Computed values

| formula | symmetry | system | functional | remark | result | experimental value |
|---|---|---|---|---|---|---|
| CdRhSr2N | P4/mmm | - | DFT-PBEsol | - | mean density of states in a window of roughly ±0.2 eV centred on EF 0.395 states/eV per atom; Voigt–Reuss–Hill shear modulus 36.23 GPa; Hill-averaged Young's modulus 92.32 GPa; elastic stiffness c11 112.7 GPa; elastic stiffness c12 13.47 GPa; elastic stiffness c13 37.61 GPa | - |
| NiPd4Ru4 | I4/mmm | +3% uniaxial strain parallel to [001] | DFT-PBEsol | - | mean density of states in a window of roughly ±0.2 eV centred on EF 1.467 states/eV per atom; total energy per atom referenced to zero strain 9.821 meV/atom; uniaxial stress (+ tensile, − compressive) 7.807 GPa | - |
| Nb3TaB4 | Pm-3m | -1.6% uniaxial strain parallel to [110] | DFT (r2SCAN) | - | mean density of states in a window of roughly ±0.2 eV centred on EF 0.208 states/eV per atom; total energy per atom referenced to zero strain 3.518 meV/atom; uniaxial stress (+ tensile, − compressive) -5.868 GPa | - |
| UAsTe | P4/nmm | +4.5% biaxial strain in the (001) plane, other dimensions held | HISS | - | mean density of states in a window of roughly ±0.2 eV centred on EF 0.236 states/eV per atom; DOS spin polarization near EF 25.25 %; largest local magnetic moment (spin contribution) 2.012 μ_B; total energy per atom referenced to zero strain 56.06 meV/atom; mean in-plane stress σ∥ (positive = tensile) 7.134 GPa | unstrained UAsTe (UGeTe type, I4/mmm): ordered moment 1.6 μB (for U) |
| Cr3Pd | Pm-3n | - | r2SCAN+rVV10 | doubtful | mean density of states in a window of roughly ±0.2 eV centred on EF 1.397 states/eV per atom | - |
| Ag3Co5 | Pmm2 | - | DFT (r2SCAN) | - | mean density of states in a window of roughly ±0.2 eV centred on EF 0.727 states/eV per atom; DOS spin polarization near EF -65.29 %; largest local magnetic moment (spin contribution) 1.998 μ_B | - |
| V2P | I4/mcm | - | MS-PBEl | - | mean density of states in a window of roughly ±0.2 eV centred on EF 0.867 states/eV per atom | - |
| Pt6TiNb | P4/mmm | constrained to the NbCrPt6 lattice | DFT (r2SCAN) | - | mean density of states in a window of roughly ±0.2 eV centred on EF 1.011 states/eV per atom | - |
| Ni2Mn3Cr | Amm2 | +2.4% (001) biaxial strain, out-of-plane dimension fixed | DFT (r2SCAN) | - | mean density of states in a window of roughly ±0.2 eV centred on EF 1.331 states/eV per atom; total energy per atom referenced to zero strain 22.41 meV/atom; mean in-plane stress σ∥ (positive = tensile) 13.48 GPa | - |
| Fe | Fm-3m | ε = +1.5% along [111], all other strain components zero | DFT-PBEsol | - | mean density of states in a window of roughly ±0.2 eV centred on EF 1.665 states/eV per atom; mean Fermi velocity ⟨vF⟩ 3.709 10⁵ m/s; DOS spin polarization near EF -8.54 %; uniaxial stress (+ tensile, − compressive) 9.109 GPa | - |
| WTe2 | Cmce | constrained to the MnTe2 lattice | DFT (LDA) | - | mean density of states in a window of roughly ±0.2 eV centred on EF 0.544 states/eV per atom | - |
| CuLi7 | C2/m | - | hybrid DFT (HSE06) | doubtful: the k-mesh, or the interpolation on it, may be too coarse | mean density of states in a window of roughly ±0.2 eV centred on EF 0.365 states/eV per atom | - |
| WNi3 | P63/mmc | +2.4% biaxial strain in the (11-20) plane | DFT (r2SCAN) | - | mean density of states in a window of roughly ±0.2 eV centred on EF 0.859 states/eV per atom; total energy per atom referenced to zero strain 17.49 meV/atom; mean in-plane stress σ∥ (positive = tensile) 10.21 GPa | - |
| L12 Fe3Ge | - | ε = +2% along [001], all other strain components zero | DFT-PBEsol | - | mean density of states in a window of roughly ±0.2 eV centred on EF 0.782 states/eV per atom; mean Fermi velocity ⟨vF⟩ 2.404 10⁵ m/s; DOS spin polarization near EF -64.45 %; largest local magnetic moment (spin contribution) 2.153 μ_B; E_MAE (easy axis > 0) 0.031 meV/atom; MCA energy density (+ easy axis, − easy plane) 0.428 MJ/m³ | unstrained Fe3Ge (Pm-3m): ordered moment 2.2 μB (for Fe, magnetization and Mossbauer spectroscopy) |
| Al4PtRu3 | Pmmm | - | hybrid DFT (HSE06) | - | mean density of states in a window of roughly ±0.2 eV centred on EF 0.234 states/eV per atom; Voigt–Reuss–Hill shear modulus 128.3 GPa; Hill-averaged Young's modulus 323.2 GPa; isotropic Poisson ratio (VRH) 0.259; vL (polycrystal) 6.463 km s⁻¹; transverse sound velocity vt of the polycrystalline aggregate 3.684 km s⁻¹ | - |
| ZnHg2Sb2 | P3m1 | (0001) in-plane biaxial strain of -1% | LAK | - | mean density of states in a window of roughly ±0.2 eV centred on EF 0.411 states/eV per atom | - |
| Ag3AuSr4 | Pmm2 | - | DFT (r2SCAN) | - | mean density of states in a window of roughly ±0.2 eV centred on EF 0.601 states/eV per atom | - |
| Sn2Cu2AuNi3 | Amm2 | - | DFT (r2SCAN) | - | mean density of states in a window of roughly ±0.2 eV centred on EF 0.530 states/eV per atom | - |
| Ba2SnAs2 | Immm | - | hybrid DFT (HSE06) | - | mean density of states in a window of roughly ±0.2 eV centred on EF 0.229 states/eV per atom | - |
| Sc3GeN | Pm-3m | at 12 GPa | r2SCAN+SOC | - | mean density of states in a window of roughly ±0.2 eV centred on EF 0.503 states/eV per atom | - |
| In5CoLa | P4/mmm | - | DFT-PBEsol | - | mean density of states in a window of roughly ±0.2 eV centred on EF 0.386 states/eV per atom | - |
| IrMo4Ti5 | P4/mmm | - | r2SCAN-L | - | mean density of states in a window of roughly ±0.2 eV centred on EF 1.349 states/eV per atom | - |
| Nb2PtS6 | C2/m | under an applied pressure of 1.5 GPa | r2SCAN+D3(BJ) | - | mean density of states in a window of roughly ±0.2 eV centred on EF 0.136 states/eV per atom | - |
| AgTiGe2 | P4/nmm | constrained to the HfAgGe2 lattice | DFT (r2SCAN) | - | mean density of states in a window of roughly ±0.2 eV centred on EF 0.513 states/eV per atom; Voigt–Reuss–Hill shear modulus 43.29 GPa; Hill-averaged Young's modulus 110.4 GPa; elastic stiffness c11 136.5 GPa; elastic stiffness c12 79.14 GPa; elastic stiffness c13 51.42 GPa | - |
| Sn2NiCoIn2 | R3m | (11-20) in-plane biaxial strain of +1.6% | DFT (LDA) | - | mean density of states in a window of roughly ±0.2 eV centred on EF 0.613 states/eV per atom; total energy per atom referenced to zero strain 4.985 meV/atom; mean in-plane stress σ∥ (positive = tensile) 2.473 GPa | - |
| NiCo2Ru | Cm | under an applied pressure of 16 GPa | DFT (LDA) | - | mean density of states in a window of roughly ±0.2 eV centred on EF 1.485 states/eV per atom; mean Fermi velocity ⟨vF⟩ 2.431 10⁵ m/s; DOS spin polarization near EF -12.54 %; largest local magnetic moment (spin contribution) 0.657 μ_B | - |
| Pt2Sc3Mg | P4/mmm | - | MS-PBEl | - | mean density of states in a window of roughly ±0.2 eV centred on EF 0.587 states/eV per atom | - |
| Cr3Ge | Pm-3n | ε = +1% along [111], all other strain components zero | mBEEF | - | mean density of states in a window of roughly ±0.2 eV centred on EF 0.711 states/eV per atom; total energy per atom referenced to zero strain 1.335 meV/atom; uniaxial stress (+ tensile, − compressive) 4.103 GPa | - |
| FeBi2MnO6 | R-3 | - | DFT (LDA) | - | mean density of states in a window of roughly ±0.2 eV centred on EF 0.441 states/eV per atom; DOS spin polarization near EF -99.76 %; largest local magnetic moment (spin contribution) 3.491 μ_B | - |
| Al5RhZr | P4/mmm | - | hybrid DFT (HSE06) | - | mean density of states in a window of roughly ±0.2 eV centred on EF 0.230 states/eV per atom | - |
| SnZn2PbS4 | Pmmm | constrained to the PbCd2SnS4 lattice | DFT (r2SCAN) | - | mean density of states in a window of roughly ±0.2 eV centred on EF 0.194 states/eV per atom | - |
| cubic SrVO3 | Pm-3m | - | revTPSS | - | mean density of states in a window of roughly ±0.2 eV centred on EF 0.331 states/eV per atom | - |